Calculated properties

(1 0 0)-oriented tetragonal FeIr$_{2}$Rh surface [#139], 7.6 Å film / r²SCAN+rVV10 / net magnetization: 0.97 μB/atom
(0 0 1)-oriented orthorhombic Pt$_{6}$Ni$_{5}$Zn surface [#71], 5.7 Å film / PBEsol (remark: doubtful: the k-mesh, or the interpolation on it, may be too coarse) / net magnetization: 0.35 μB/atom
(1 0 1)-oriented tetragonal Rh$_{3}$Ni$_{4}$ surface [#139], 7.8 Å film / r²SCAN+rVV10 / net magnetization: 0.92 μB/atom
Ti2CoPd [P4/mmm], (110) surface, 9.9 Å film / r2SCAN (remark: doubtful) / net magnetization: 0.07 μB/atom
(1 0 0)-oriented orthorhombic Fe$_{3}$Ni$_{2}$ surface [#53], 8.0 Å film / BEEF-vdW / net magnetization: 1.89 μB/atom
half-Heusler MnPtSn [#216] / PBEsol / net magnetization: 1.20 μB/atom [expt.: net moment = 1.14 μB/atom]
monoclinic Pt$_{2}$Pd$_{2}$Ni$_{5}$ [#12] / PBEsol / net magnetization: 0.55 μB/atom
Co3PtCu3 [R3m], (11-20) surface, 6.4 Å film / r2SCAN / net magnetization: 0.88 μB/atom
Co3Si [Cmcm], (110) surface, 14.2 Å film / HSE06 (remark: doubtful: the cells may be in different spin or electronic states, so their differences needn't come from the stated change) / net magnetization: 1.15 μB/atom
(0001)-oriented rhombohedral NbCo$_{3}$ surface [#166], 14.4 Å film / r2SCAN / net magnetization: 0.53 μB/atom
(1 1 0)-oriented tetragonal Ni$_{4}$Cu surface [#87], 7.8 Å film / HSE12s (remark: doubtful: the cells may be in different spin or electronic states, so their differences needn't come from the stated change) / net magnetization: 0.80 μB/atom
Sr3HfFeRuO9 [P3m1] / r2SCAN (remark: doubtful) / net magnetization: 0.32 μB/atom
(0 0 1)-oriented orthorhombic iron tetraboride surface, 9.0 Å film / r2SCAN / net magnetization: 0.07 μB/atom
(0 0 1)-oriented monoclinic ScCr$_{2}$Te$_{4}$ surface [#12], 12.2 Å film / HSE12s / net magnetization: 1.00 μB/atom
monoclinic Ca$_{3}$EuBi$_{2}$Sb$_{4}$ [#8] / HSE06 / net magnetization: 0.69 μB/atom
(0 1 0)-oriented orthorhombic Zr$_{6}$FeCo$_{5}$ surface [#65], 6.7 Å film / PBEsol / net magnetization: 0.04 μB/atom
Sc2ZrCo3 [P4/mmm], (110) surface, 8.8 Å film / r2SCAN / net magnetization: 0.27 μB/atom
(0 1 0)-oriented monoclinic CoCu$_{3}$ surface [#12], 6.1 Å film / WC / net magnetization: 0.41 μB/atom
monoclinic FeCo$_{4}$Ge [#12] / r2SCAN / net magnetization: 1.45 μB/atom
(1 0 0)-oriented monoclinic FePtNi surface [#5], 8.5 Å film / vdW-DF-cx / net magnetization: 1.34 μB/atom
NdIrInAl2Ga2 [P-4m2] / PBEsol / net magnetization: 0.48 μB/atom
rhombohedral lithium hexachloroiridate(IV) [#148], two-dimensional structure, 2 layers / r2SCAN / net magnetization: 0.11 μB/atom
orthorhombic PbFe$_{2}$HfO$_{6}$ [#31] / HSE06 (remark: not the ground state) / net magnetization: 1.00 μB/atom
(0 0 1)-oriented orthorhombic UPt surface [#63], 7.9 Å film / PBEsol / net magnetization: 0.74 μB/atom
trigonal Ni$_{2}$CoIn$_{2}$ [#164] / r2SCAN / net magnetization: 0.54 μB/atom
orthorhombic WCoPt$_{2}$ [#63] / optPBE-vdW / net magnetization: 0.11 μB/atom
(10$\bar{1}$0)-oriented trigonal potassium chromium disulfide surface [#164], 12.4 Å film / r2SCAN / net magnetization: 0.75 μB/atom
(1 0 0)-oriented tetragonal YFe$_{2}$BSi surface [#107], 5.6 Å film / PBEsol / net magnetization: 0.58 μB/atom
Rb2ReCl6 [Fm-3m], (111) surface, 17.2 Å film / r²SCAN+D3(BJ) (remark: not the ground state) / net magnetization: 0.33 μB/atom
KCrO2 [P63/mmc], (11-20) surface, 6.1 Å film / r2SCAN (remark: not the ground state) / net magnetization: 0.75 μB/atom
Pt$_{2}$Cu, slab model of the (0001) surface, about 13 Å thick, with Ni for the outermost Pt / MS0 (remark: doubtful) / net magnetization: 0.27 μB/atom
(1 1 0)-oriented cubic LiNbFeSn surface [#216], 4.3 Å film / r2SCAN (remark: doubtful) / net magnetization: 0.54 μB/atom